Task: estimate the HSE06@PBE result for the (10-10) surface of wurtzite CdTe in P63mc (11.9 Å film).
Answer: calculated band gap 1.96 eV
Experiment gives CdTe (wurtzite, P63mc) a band gap of 1.53 eV (nanostructure, micro-photoluminescence).

Q: What does DFT (PBE) give for the (10$\bar{1}$0) surface plane of hexagonal lithium iodide (d$_{slab}$ = 4.0 Å)?
A: The mean distance to the nearest neighbour is 2.689 Å, the distance between the film's outermost nuclei is 1.774 Å and the shortest distance between two atoms is 2.689 Å.

Task: estimate the HSE06@PBE result for the (100) surface plane of Al$_3$P$_2$As in Pmn2$_1$ (d$_{slab}$ = 9.9 Å).
Answer: ionization potential 6.04 eV

Task: estimate the DFT (PBEsol) result for neutral V$_{\mathrm{Sn}}$ in ordered Sn$_{0.125}$Si$_{0.875}$ in P3m1 (32-atom supercell, Si-rich conditions).
Answer: defect formation energy 2.55 eV

Q: What does DFT (LDA) give for ZrMoS4 in Pmmn (remark: doubtful: it includes the strain energy of another functional's geometry)?
A: The energy of formation is -1.30 eV per atom.

Task: estimate the DFT (PBEsol) result for Li3Ga2AlSO5 in P1, No. 1.
Answer: mean distance from S to its 6 nearest neighbours 2.391 Å

Q: What does PBE0@PBE give for the (11$\bar{2}$0) surface plane of ordered Ge$_{0.25}$Si$_{0.75}$ in R3m (H-capped slab of thickness 5.8 Å)?
A: The ionization potential is 5.52 eV.

Q: What does DFT (PBEsol) give for neutral V$_{\mathrm{Se}}$ in MgHgSeTe in P3m1 (36-atom supercell, elemental reference states)?
A: The defect formation energy is 2.33 eV.

Task: estimate the RPBE result for B$_{\mathrm{Si}}$ in TaSiC$_2$ in P3m1 (with 11.1% boron).
Answer: density of states within about 0.4 eV of the Fermi level 0.407 states/eV per atom

Q: What does DFT (PBE) give for the (100) surface plane of NbW$_2$ in Fmmm (d$_{slab}$ = 6.4 Å)?
A: The density of states within about 0.2 eV of the Fermi level is 1.221 states/eV per atom.

Task: estimate the HSE06@PBE result for the (010) surface plane of monoclinic hafnium oxide in P2$_1$/c (d$_{slab}$ = 5.2 Å).
Answer: electron affinity 1.64 eV
Experiment gives HfO2 (phase not stated) an electron affinity of 2.5 eV.

Q: What does DFT (r2SCAN) give for neutral V$_{\mathrm{P}}$ (site 2 of 2) in Al$_3$SbP$_2$ in Cc (36 atoms/cell)?
A: The net spin moment of the cell is 0.997 μB and the largest spin moment on one atom is 0.083 μB.

Q: What does DFT (r2SCAN) give for Cd substituting for Al in RuAl2 in Fddd (1 in 16)?
A: The substitution energy is 2.53 eV.

Q: What does DFT (PBEsol) give for the (100) surface plane of orthorhombic magnesium germanium nitride in Pna2$_1$ (d$_{slab}$ = 8.3 Å)?
A: The mean distance to the nearest neighbour is 1.851 Å, the distance between the film's outermost nuclei is 6.611 Å and the shortest distance between two atoms is 1.758 Å.

Task: estimate the PET-OMat-S (machine-learned potential) result for Si2GeC in P-4m2.
Answer: volume 15.3 Å³ per atom

Q: What does DFT (PBEsol) give for CoNi$_3$B$_2$ in Fmm2?
A: The energy of formation is -0.33 eV per atom.

Q: What does DFT (PBEsol) give for Zn$_{\mathrm{Co}}$ (next to 4 Co, 4 Cu and 4 Nb) in NbFeCo$_3$Cu$_3$ in P$\bar{4}$m2 (with 8.33% zinc)?
A: The density of states within about 0.4 eV of the Fermi level is 0.805 states/eV per atom, the spin polarisation near the Fermi level is -38.66 %, the net spin moment of the cell is 16.55 μB and the largest spin moment on one atom is 2.755 μB.

Task: estimate the WC result for Ge substituting for Ga (next to 4 Sb) in Ga2AlAsSb2 in P21 (1 in 8) (remark: doubtful: it includes the strain energy of another functional's geometry).
Answer: substitution energy 0.83 eV

Task: estimate the HSE06@PBE result for the (11$\bar{2}$0) surface plane of MgO$_2$ (magnesium peroxide) in R$\bar{3}$m (d$_{slab}$ = 4.8 Å).
Answer: electron affinity 1.94 eV

Q: What does optB88-vdW give for a sheet of 1T-HfS2 in P-3m1 (1 layer)?
A: The electron affinity is 5.36 eV.

Task: estimate the DFT (PBEsol) result for TaSiAs in P4/nmm.
Answer: density of states within about 0.4 eV of the Fermi level 0.240 states/eV per atom

Q: What does DFT (r2SCAN) give for Si$_{\mathrm{C}}$ (site 4 of 4) in Ta$_6$NbC$_7$ in R$\bar{3}$m (with 4.76% silicon)?
A: The lattice constant a is 3.185 Å, the lattice constant c is 54.63 Å, the mean distance from the doped site to its 6 nearest neighbours is 2.442 Å and the change in volume per atom is 2.415 %.

Task: estimate the DFT (LDA) result for a 2D slab of HfSnSe$_2$Te$_2$ in Pm (1-layer).
Answer: density of states within about 0.2 eV of the Fermi level 0.206 states/eV per atom

Q: What does PET-OMAD-S+D3(BJ) (machine-learned potential) give for a 2D slab of Sn$_2$GeSe$_6$ in P$\bar{3}$1m (1-layer)?
A: The cleavage energy is 0.59 J/m².

Q: What does DFT (PBEsol) give for the (001) surface plane of Pt2Mo-type VNi$_2$ (d$_{slab}$ = 15.0 Å)?
A: The surface energy is 3.07 J/m².

Task: estimate the PBE+D3(BJ) result for Hf$_2$ZrSe$_6$ in C2/m.
Answer: volume 24.3 Å³ per atom

Task: estimate the PBE+rVV10L result for the (101) surface plane of LaRu$_2$P$_2$ in I4/mmm (d$_{slab}$ = 3.8 Å) (remark: doubtful: it includes the strain energy of another functional's geometry).
Answer: surface energy 1.80 J/m²

Q: What does PBE+D3(BJ) give for neutral H$_{\mathrm{i}}$ in fcc aluminum (27 atoms/cell) (remark: doubtful)?
A: The density of states within about 0.4 eV of the Fermi level is 0.420 states/eV per atom.

Q: What does CHGNet 0.3.0 (machine-learned potential) give for the (100) surface plane of Ti$_2$BC in P2$_1$/m (d$_{slab}$ = 4.4 Å)?
A: The surface energy is 1.55 J/m².

Q: What does PBE0@PBE give for a 2D slab of ordered Mo$_{0.5}$W$_{0.5}$Te$_2$ in C2/m (4L)?
A: The ionization potential is 5.18 eV.

Task: estimate the DFT (PBEsol) result for the (111) surface of K2S in Fm-3m (4.2 Å film).
Answer: surface energy 0.19 J/m²

Q: What does DFT (PBE) give for the (001) surface of α-PbF2 in Pnma (11.5 Å film)?
A: The electron affinity is 2.21 eV.